DFT results

Q: What does DFT-PBE give for the (010) surface of MgSn2O3 (space group P21/m) (8.0 Å film)?
A: The mean distance to the nearest neighbour is 2.066 Å, the distance between the film's outermost nuclei is 6.101 Å and the shortest distance between two atoms is 1.944 Å.

Task: estimate the DFT-PBEsol result for the (11-20) surface of hexagonal manganese monoantimonide (MnSb) (space group P6$_3$/mmc) (8.0 Å thick).
Answer: net magnetic moment 1.6 μB/atom

Task: estimate the WC result for the (111) surface of L12 Fe3Pt (space group Pm-3m) (6.4 Å film).
Answer: net magnetic moment 2.2 μB/atom

Task: estimate the DFT (LDA) result for the (100) C38-type manganese aluminum germanide surface (7.7 Å thick).
Answer: density of states within about 0.2 eV of the Fermi level 0.603 states/eV per atom, spin polarisation near the Fermi level -9.81 % and largest spin moment on one atom 3.102 μB

Q: What does PBE+D3(BJ) give for a 2D sheet of hexagonal tantalum(IV) telluride (TaTe$_2$) (space group P6$_3$/mmc) (2L)?
A: The work function is 5.0 eV.

Q: What does DFT (r2SCAN) give for Cs-site K in tetragonal CsMn$_2$P$_2$ (space group I4/mmm) (1 out of 5) (remark: doubtful: it includes the strain energy of another functional's geometry)?
A: The substitution energy is 0.2 eV.

Task: estimate the DFT (r2SCAN) result for a neutral Ag antisite on the Ba site in triclinic Ba$_2$NaAgCu$_2$O$_4$ (space group P-1) (relative to the pure elements, supercell of 30 atoms) (remark: doubtful: it includes the strain energy of another functional's geometry).
Answer: formation energy 5.8 eV

Task: estimate the DFT (r2SCAN) result for a neutral Sr vacancy in SrPd3O4 (space group Pm-3n) (32-atom cell).
Answer: density of states within about 0.4 eV of the Fermi level 0.384 states/eV per atom

When InN (P63mc) is measured, the volume is 15.39 Å³/atom (diffraction).
Q: What does DFT-PBEsol give for rock-salt InN (space group Fm-3m)?
A: The volume is 13 Å³/atom.

Q: What does DFT (r2SCAN) give for Sr2ZrTiO6 (space group P4mm)?
A: The density is 5.143 g/cm³, the mean distance to the nearest neighbour is 2.095 Å, the lattice constant a is 5.669 Å, the lattice constant c is 4.123 Å and the mean distance from Sr to its 4 nearest neighbours is 2.727 Å.

Q: What does DFT (LDA) give for the (010) surface of Hf4ZnSn (space group C2/m) (5.4 Å film)?
A: The work function is 3.5 eV.

Q: What does DFT (r2SCAN) give for a 2D sheet of NbWS$_4$?
A: The work function is 6.1 eV.

Q: What does HSE06@PBE give for the (10-10) surface of Sn3SeTe2 (space group P-3m1) (15.1 Å film)?
A: The computed band gap is 0.3 eV.

Q: What does PET-OMAD-S (machine-learned potential) give for W2VMoSi8 (space group P-1)?
A: The formation energy is -0.5 eV/atom.

Q: What does PBE+D3(BJ) give for the (110) surface of 3C-SiC (space group F-43m) (6.1 Å film, hydrogen-capped)?
A: The electron affinity is 2.7 eV.

Task: estimate the DFT-PBE result for Nb-site Hf (3-fold site) in Nb$_4$AlC$_3$ MAX phase (12.5% Hf substitution).
Answer: density of states within about 0.4 eV of the Fermi level 0.249 states/eV per atom